- RbCdAs3O6 [P3, #143], start: HSE06: G0W0 from HSE06 minimum direct energy gap Eg from HSE06-based G₀W₀ 4.50 eV, difference between the lowest direct and fundamental band gaps (E_dir − Eg) from G₀W₀ on top of HSE06 0.04 eV
- LiBeSi2P [P3m1, #156], start: HSE06: G0W0 from HSE06 minimum direct energy gap Eg from HSE06-based G₀W₀ 2.68 eV, difference between the lowest direct and fundamental band gaps (E_dir − Eg) from G₀W₀ on top of HSE06 1.08 eV
- KZnVO4 [Cc, #9], start: HSE06: G0W0 from HSE06 minimum direct energy gap Eg from HSE06-based G₀W₀ 6.48 eV, difference between the lowest direct and fundamental band gaps (E_dir − Eg) from G₀W₀ on top of HSE06 0.06 eV
- inverse spinel Zn2SnO4 [Imma, #74], start: HSE06: G0W0 from HSE06 minimum direct energy gap Eg from HSE06-based G₀W₀ 3.74 eV, difference between the lowest direct and fundamental band gaps (E_dir − Eg) from G₀W₀ on top of HSE06 0.05 eV
- hexagonal Li2O2 [P63/mmc], start: HSE06: G0W0 from HSE06 minimum direct energy gap Eg from HSE06-based G₀W₀ 6.79 eV, difference between the lowest direct and fundamental band gaps (E_dir − Eg) from G₀W₀ on top of HSE06 0.00 eV [expt.: optical gap = 3.0 eV (powder, 295 K, UV/Vis diffuse reflectance)]
- MgCd3Se4 [P-43m], start: HSE06: G0W0 from HSE06 minimum direct energy gap Eg from HSE06-based G₀W₀ 2.53 eV, difference between the lowest direct and fundamental band gaps (E_dir − Eg) from G₀W₀ on top of HSE06 0.00 eV